First-principles data

crystal	space group	system	functional	remark	result	expt.
Nb3Mo	Fm-3m	-	anisotropic Eliashberg theory in PBEsol	-	critical temperature within the anisotropic Migdal–Eliashberg formalism 4.4 K	Nb0.75Mo0.25 (alloy, bcc, Im-3m): superconducting temperature = 3.4 K
Ga4Sb2SeSi	I-42m, no. 121	-	DFT-HSE06	-	calculated band gap 0.8 eV	-
AgInO8Se2	C2/m, no. 12	-	DFT-r2SCAN	-	ΔE_f -0.9 eV atom⁻¹	-
Li2CaHfF8	I-4	-	DFT-HSE06	-	calculated band gap 9.5 eV	-
Ni4Pu	C2/m, no. 12	-	DFT-r2SCAN	-	elastic shear modulus 65 GPa; Young's modulus of elasticity 171 GPa	-
NiAs-type PV	P63/mmc, no. 194	-	DFT-r2SCAN	-	mean atomic volume 14 A^3/atom	volume = 13.62 Å³/atom (diffraction)
GeSe6Si2	C2/c, no. 15	-	r²SCAN+rVV10	-	mean atomic volume 26 A^3/atom	-
SnNbO4	Cm	-	HSEsol	-	mean atomic volume 13 A^3/atom	-
As3Ge2Mg2P	C2, no. 5	-	r²SCANh	-	optical permittivity ε_opt 8.93; frequency of the lowest-lying optic mode at the zone centre 85 cm^-1; top of the phonon spectrum at Γ with the LO–TO correction applied 388 cm^-1	-
Ni2TaAl	Fm-3m	-	DFT-r2SCAN	-	ΔE_f -0.5 eV atom⁻¹	-
Ca3MoO6	R-3, no. 148	-	DFT-HSE06	-	ω_max(Γ) in HSE06 without LO-TO splitting 801 cm^-1; HSE06 integrated intensity of the strongest infrared band 2769 km/mol per formula unit; ΣI_IR/V (all modes, HSE06) 80.37 km/mol per Å³; relative contribution of the most intense peak to the total infrared intensity at the HSE06 level 25 %; HSE06 frequency of the most intense IR mode 377 cm^-1	-
Ca2GeO4	P21/c, no. 14	-	Boltzmann equation in r²SCAN	-	relative coherence contribution to the lattice thermal conductivity at 300 K (BTE, r2SCAN) 33.60 %; lattice thermal conductivity anisotropy ratio κ_max/κ_min at 300 K (BTE, r2SCAN) 1.22; minimum over directions of the r2SCAN lattice thermal conductivity (LTC) at 300 K 2.03 W m-1 K-1; mean ratio of phonon line width to phonon frequency at 300 K (DFT-BTE, r2SCAN) 3.77 %; average κ_L at 300 K (BTE, r2SCAN) 2.22 W m-1 K-1	Ca2GeO4 (cunyite, Pnma): thermal conductivity = 0.03 W/(cm K) (298 K, Cr4+-doped laser crystal)
BiPd2	I4/mmm, no. 139	-	Meep, on r²SCAN	-	wire-grid extinction ratio (ER) at λ = 365 nm 25.6 dB; wire-grid polarizer transmittance at 365 nm 67 %	-
Se2Si2Te	Cc, no. 9	temperature: 600, bands: hse06, doping: 19	Boltzmann transport at a constant relaxation time (r²SCAN's bands fitted to HSE06's, with spin-orbit coupling)	-	thermoelectric power from the band structure alone for 10¹⁹ holes/cm³ at 600 K 452 μV/K; conductivity mass of holes (p = 10¹⁹ cm⁻³, T = 600 K) 1.19 m_0; N_v*K* for 10¹⁹ holes/cm³ at T = 600 K 1.7; peak thermoelectric power factor (PF) for holes at 600 K with a constant relaxation time of 10 fs 20.5 μW/(cm K²); best-axis power factor S²σ at optimal hole doping at 600 K for a relaxation time of 10 fs 30.7 μW/(cm K²); p-type PF_best/PF_worst at 600 K and the optimal doping for the best axis 7.1	-
Br2F2Ge	C2/c, no. 15	-	DFT-HSE06	-	calculated smallest direct gap 4.86 eV	-
BaCo2P2	I4/mmm, no. 139	-	r²SCAN+rVV10, from the Fermi surface	-	direction-averaged plasma frequency 4.25 eV	-
ordered Hf0.5Zr2.5Si2	Amm2, no. 38	-	DFT-r2SCAN	-	ΔE_f -0.9 eV atom⁻¹	-
BeSe2Zn	I-42d, no. 122	temperature: 300, carriers: holes, doping: 19	AMSET in r²SCAN with spin-orbit coupling	-	AMSET-calculated hole mobility μ_h at 300 K 53 cm2/V·s; AMSET thermopower at 300 K for 10¹⁹ cm⁻³ hole doping 299 μV/K; AMSET-calculated p-type power factor maximized over carrier concentration at 300 K 14.3 μW/(cm K²)	-
CdMg2S5Zn2	I-4m2, no. 119	-	r²SCAN+rVV10	-	lattice thermal conductivity along the a axis at 300 K from the Boltzmann transport equation with r2SCAN 10.67 W m-1 K-1; b-axis lattice thermal conductivity at 300 K from the Boltzmann transport equation with r2SCAN 10.67 W m-1 K-1; κ_ph ∥ c (300 K, BTE, r2SCAN) 6.20 W m-1 K-1; r2SCAN BTE mean free path Λ_50 at 50% thermal conductivity accumulation at 300 K 77.6 nm; directionally averaged lattice thermal conductivity κ_l at 300 K for a monoisotopic composition (Peierls–Boltzmann equation, r2SCAN) 9.49 W m-1 K-1; four-phonon scattering rate of heat-carrying phonons normalized to their total rate at 300 K (Boltzmann equation, r2SCAN functional) 12.8 %	-
C2FY4	R3m, no. 160	-	DFT-HSE06	-	calculated band gap 0.0 eV	-
Cu2CdSnTeS3	Cm	-	DFT-HSE06	-	mean atomic volume 24 A^3/atom	-
SnV6O12	R-3	-	DFT-r2SCAN	the magnetic order is undecided	max. atomic moment 1.33 μB; net magnetization 0.61 T; Fermi-level spin polarization magnitude 100 %; energy by which FM order is favored over the best competing order 1 meV per magnetic atom	-
2H-NbSe2(0001)	-	-	r²SCAN+rVV10	-	γ_surf 0.2 J/m2	-
AsPSnZn(001)	Cc, no. 9	-	r²SCAN+rVV10	-	γ_surf 1.0 J/m2	-